{"formula": "Li2Ni2Mo3O12", "sg": "Pnma, No. 62", "xc": "r²SCAN+U", "largest atomic moment [μB]": 1.69, "magnetisation [T]": 0.00, "lead of parallel spins over the best other order [meV per magnetic atom]": -5}
{"formula": "CoNi2", "sg": "Cmcm", "xc": "DFT (r2SCAN)", "largest atomic moment [μB]": 2.06, "magnetisation [T]": 1.23, "size of the spin polarisation at Fermi level [%]": 69, "lead of parallel spins over the best other order [meV per magnetic atom]": 96}
{"formula": "Ba5Sr2Cu2Bi", "sg": "Cmc21, No. 36", "xc": "r²SCAN+rVV10", "remark": "the magnetic order is undecided", "largest atomic moment [μB]": 0.07, "magnetisation [T]": 0.03, "size of the spin polarisation at Fermi level [%]": 27}
{"formula": "Na2CrO3", "sg": "Cc", "xc": "DFT (r2SCAN)", "remark": "the magnetic order is undecided", "largest atomic moment [μB]": 1.47, "magnetisation [T]": 0.30, "lead of parallel spins over the best other order [meV per magnetic atom]": 0.0}
{"formula": "KMn2FeO6", "sg": "C2/m, No. 12", "xc": "r²SCAN+U", "remark": "the magnetic order is undecided", "largest atomic moment [μB]": 3.96, "magnetisation [T]": 0.08, "lead of parallel spins over the best other order [meV per magnetic atom]": -40}
{"formula": "pyrochlore Lu2V2O7", "sg": "Fd-3m", "xc": "r²SCAN+U", "largest atomic moment [μB]": 0.84, "magnetisation [T]": 0.19, "lead of parallel spins over the best other order [meV per magnetic atom]": 6, "experimental value": "ordered moment 0.97 μB (powder, for V, 5 K, SQUID saturation moment per V), saturation moment per atom 0.169 μB (pyrochlore, 4.2 K)"}
{"formula": "CrTa6O16", "sg": "Pm, No. 6", "xc": "DFT (r2SCAN)", "largest atomic moment [μB]": 2.88, "magnetisation [T]": 0.00, "lead of parallel spins over the best other order [meV per magnetic atom]": -42}
{"formula": "ZnCrP2S6", "sg": "P21, No. 4", "xc": "r²SCAN+rVV10", "largest atomic moment [μB]": 3.37, "magnetisation [T]": 0.00, "lead of parallel spins over the best other order [meV per magnetic atom]": -4.8}
{"formula": "Ca3RuO", "sg": "Pm-3m, No. 221", "xc": "DFT (r2SCAN)", "largest atomic moment [μB]": 1.12, "magnetisation [T]": 0.04, "size of the spin polarisation at Fermi level [%]": 7, "lead of parallel spins over the best other order [meV per magnetic atom]": 53}
{"formula": "ThNi", "sg": "Cmcm, No. 63", "xc": "DFT (r2SCAN)", "remark": "the magnetic order is undecided", "largest atomic moment [μB]": 0.04, "magnetisation [T]": 0.03, "size of the spin polarisation at Fermi level [%]": 17}
{"formula": "Hg32Be6GeTcSe40", "sg": "P-4, No. 81", "xc": "r²SCAN+rVV10", "largest atomic moment [μB]": 3.10, "magnetisation [T]": 0.00, "lead of parallel spins over the best other order [meV per magnetic atom]": -2}
{"formula": "V5N6", "sg": "P63/mcm", "xc": "r²SCAN-L", "largest atomic moment [μB]": 0.42, "magnetisation [T]": 0.11, "size of the spin polarisation at Fermi level [%]": 54, "lead of parallel spins over the best other order [meV per magnetic atom]": 4}